{"compound": "rhombohedral Pb4SnSe4Te", "space_group": "No. 160", "method": "PET-OMAD-S (machine-learned potential)", "shear modulus (Hill average) [GPa]": 22.99, "Young's modulus (Hill average) [GPa]": 59.29, "Poisson's ratio (Hill average)": 0.290, "longitudinal speed of sound in a polycrystal [km/s]": 3.120, "transverse speed of sound in a polycrystal [km/s]": 1.698, "elastic Debye temperature [K]": 183.6, "observed": "Pb0.8Sn0.2Se0.8Te0.2 (alloy, Fm-3m): Debye temperature 189.3 K (from elastic constants, from measured sound speeds)"}
{"compound": "Pb5ZnS2Te4", "space_group": "Cm", "method": "DFT-r2SCAN", "electron effective mass [electron masses]": 0.57}